Simulation summary

Calculations on tetragonal perovskite barium titanium oxide with DFT (PBEsol) yield a mean atomic volume of 13 Å3/atom. When it is measured, the volume is 12.86 Å³/atom (diffraction).
With DFT (PBEsol), we obtain for CoCu2 in P-3m1 (biaxial ε∥ = +3%, (0001) plane) a mean atomic volume of 11 Å3/atom.
With r²SCAN+rVV10, we obtain for Sn2GeCuSe4 in Pm a mean atomic volume of 25 Å3/atom.
Calculations on W2S3 in P21/m with r2SCAN meta-GGA yield a mean atomic volume of 17 Å3/atom.
Calculations on Ir3Fe in Cmcm (biaxial ε∥ = -1%, (001) plane) with DFT (PBEsol) yield a mean atomic volume of 13 Å3/atom.
With DFT (PBEsol), we obtain for La5P4Sb in C2/m (biaxial ε∥ = +0.5%, (001) plane) a mean atomic volume of 28 Å3/atom.
With r2SCAN meta-GGA, we obtain for BaRh2O6 in P-31m a mean atomic volume of 15 Å3/atom.
Calculations on Sr2RuAgZn6 in C2/m with HSE06 hybrid DFT yield a mean atomic volume of 23 Å3/atom.
Calculations on Cu2CoAl4 in P4/mmm with r²SCAN+rVV10 yield a mean atomic volume of 13 Å3/atom.
Calculations on rock-salt sodium fluoride in Fm-3m (biaxial ε∥ = +0.8%, (001) plane) with PBEsol+D3(BJ) yield a mean atomic volume of 12 Å3/atom. Experiment gives unstrained NaF (Fm-3m) a volume of 12.49 Å³/atom (341 K, diffraction).
With r²SCAN+D3(BJ), we obtain for NbW3Se7Te in P3m1 (-1.5% uniaxial strain along [1-100]) a mean atomic volume of 21 Å3/atom.
With r2SCAN meta-GGA, we obtain for PbGeSi3 in C2/m a mean atomic volume of 24 Å3/atom.
With SevenNet-0 (machine-learned potential), we obtain for TaNi7 in Fm-3m a mean atomic volume of 12 Å3/atom.
Calculations on TiW2Mn in P4/nmm (-1.2% biaxial strain in the (001) plane) with LAK yield a mean atomic volume of 15 Å3/atom.
Calculations on PdCo2Pt5Ni2 in P2/m (+2% axial strain in the [100] direction) with PET-OMat-S (machine-learned potential) yield a mean atomic volume of 14 Å3/atom.
With PET-OMat-S+D3(BJ) (machine-learned potential), we obtain for SbS in P-3m1 (biaxial ε∥ = +0.5%, (0001) plane) a mean atomic volume of 25 Å3/atom.